According to revTPSS, skutterudite CoP3 has an isotropic modulus of rigidity of 122 GPa, a Young's modulus of a randomly oriented polycrystal of 292 GPa, an isotropic Poisson's ratio of 0.194, a single-crystal elastic constant C11 of 337 GPa, a single-crystal elastic constant C12 of 70.1 GPa and a single-crystal elastic constant C13 of 70.1 GPa. According to BEEF-vdW, B2 CsBr (remark: without LO-TO splitting) has a highest-frequency Γ mode without LO–TO splitting of 54 1/cm. As measured, CsBr (Pm-3m) has a highest zone-centre phonon of 76.39 cm⁻¹ (measured phonon dispersion). According to HSE06+D3, chalcopyrite CdSnAs2 (I-42d) has a bulk modulus B of 62 GPa. At the rVV10 level, chalcopyrite CdSiAs2 (I-42d) shows a calculated direct band gap of 0.12 eV. In experiments on it, the band gap is 1.55 eV (chalcopyrite, 298 K, direct). According to r2SCAN, α-FeP4 (P21/c) has a heat of formation of -0.35 eV per atom. According to PET-MAD (a learned potential that was trained on r²SCAN), at its own relaxed structure and not DFT's, celestine (SrSO4) has a heat of formation of -2.43 eV per atom. Measurements on SrSO4 (Pnma) find a formation enthalpy of -1444.7 kJ/mol (298 K). At the BLYP level, layered LiCoO2 (R-3m) shows a bulk modulus B of 138 GPa. Measurements on it find a bulk modulus of 149 GPa. At the HSE06 with spin-orbit coupling level, AgIO3 (Pca2_1) (on the r2SCAN+rVV10 structure) shows a calculated direct band gap of 3.84 eV. As measured, it has a band gap of 3.4 eV (approximate value). According to HSE06+D3, TlCr5Se8 (C2/m) (remark: D3 may have made this false) has a lattice constant a of 18.563 Å, a lattice parameter b of 3.638 Å, a lattice constant c of 8.980 Å and an interaxial angle β of 104.48 deg. Experiment gives it a = 18.699, b = 3.594, c = 8.942 Å (diffraction, on the paper's own axes). According to vdW-DF-cx, Ba2Cu3O4Cl2 (I4/mmm) has a P-wave velocity of 4.20 km s⁻¹, a transverse sound velocity of 2.18 km s⁻¹ and a T_Debye of 253 K. At the LC-ωPBE level, PrLuSe3 (Cmcm) (on the r2SCAN+rVV10 structure) (remark: 4f levels left out) shows a calculated direct band gap of 6.01 eV. According to PET-OMat (a learned potential that was trained on PBE), at its own relaxed structure and not DFT's, Na2Ti3O7 (P2_1/m) has a heat of formation of -2.76 eV per atom. In the lab, it shows a formation enthalpy of -3489.5 kJ/mol (298 K). According to r²SCAN+D3, zincochromite (ZnCr2O4) has a m_spin(Cr) of 2.40 Bohr magnetons. At the r²SCANh level, half-Heusler TiCoSb shows a T_Debye of 443 K. In experiments on TiCoSb (F-43m), the Debye temperature is 417 K (half-Heusler, from elastic constants, sound velocity measurement).